DFT results

DFT-HSE06 predicts that VNi5P in P4/mmm has a magnetic moment per atom of 0.3 Bohr magnetons per atom.
vdW-DF2 gives the Nb8Ir (100) surface in I4/mmm (film thickness 14.5 Å) (remark: doubtful: it includes the strain energy of another functional's geometry) a surface energy σ of 2.5 J/m^2.
WC predicts that a neutral Mg monovacancy (site 3 of 3) in SrCa2Mg9 in R-3m (periodic cell with 48 atoms) has a density of states N(E) averaged over approximately E_F ± 0.4 eV of 0.627 states/eV per atom.
r2SCAN+SOC gives a neutral Cu-on-Ir antisite in NbIrCu4 in F-43m (24-atom cell, from the pure elements) a defect formation energy of 1.6 eV.
DFT-r2SCAN gives the ScCuSe2 (001) surface in C2/m (film thickness 11.7 Å) an IP of 4.8 eV.
r2SCAN+rVV10 predicts that hcp cobalt metal in P6_3/mmc has a density of states N(E) averaged over approximately E_F ± 0.4 eV of 0.833 states/eV per atom, a spin polarization P close to the Fermi level of -67.10 % and a largest local magnetic moment (spin contribution) of 1.799 μB. Experiment gives Co (P63/mmc) an ordered moment of 1.71 μB (powder, for Co).
MVS gives the Cu4GaTe5 (11-20) surface in R3m (film thickness 8.3 Å) an E_vac − E_F of 5.3 eV.
DFT-r2SCAN gives a neutral Sc vacancy (next to 3 Si and 3 Te) in Sc8Si3Te4Se in R-3m (32-atom cell) a mean outward relaxation of the nearest neighbours around the defect of -0.033 angstrom and a max. displacement of host atoms of 0.110 angstrom.
r2SCAN+rVV10 gives the Sc3CoCu2 (110) surface in P4/mmm (film thickness 8.9 Å) a magnetic moment per atom of 0.1 Bohr magnetons per atom.
rVV10 predicts that a (100) surface slab of ScMnSi (approximately 8 Å thick, indexed in the unit cell of the ordered structure) has a density of states N(E) averaged over approximately E_F ± 0.2 eV of 0.974 states/eV per atom, a spin polarization P close to the Fermi level of -6.30 % and a largest local magnetic moment (spin contribution) of 2.408 μB.
MS0 predicts that the MgRuO4 (001) surface in P2_1/c (film thickness 7.5 Å) has an E_vac − E_F of 5.6 eV.
DFT-r2SCAN predicts that a neutral Sr monovacancy in Sr2Pd4GeAs3 in P-4m2 (periodic cell with 30 atoms) has a density of states N(E) averaged over approximately E_F ± 0.4 eV of 0.506 states/eV per atom.
DFT-r2SCAN gives Ge at the In position (site 4 of 6) in Au5Ag2In6Sb2 in P1 (1 of 12 replaced) an energy of substitution of 0.9 eV.
r2SCAN+rVV10 predicts that NiRhF6 in R-3 has a largest local magnetic moment (spin contribution) of 1.792 μB.
DFT-PBEsol predicts that the (110) surface of FrInO2 in I-42d (20.2 Å film) has a computed VBM–CBM gap of 1.3 eV.
DFT-PBEsol gives the Sc3IrGa5 (10-10) surface in P-62m (film thickness 17.1 Å) a density of states N(E) averaged over approximately E_F ± 0.2 eV of 0.585 states/eV per atom.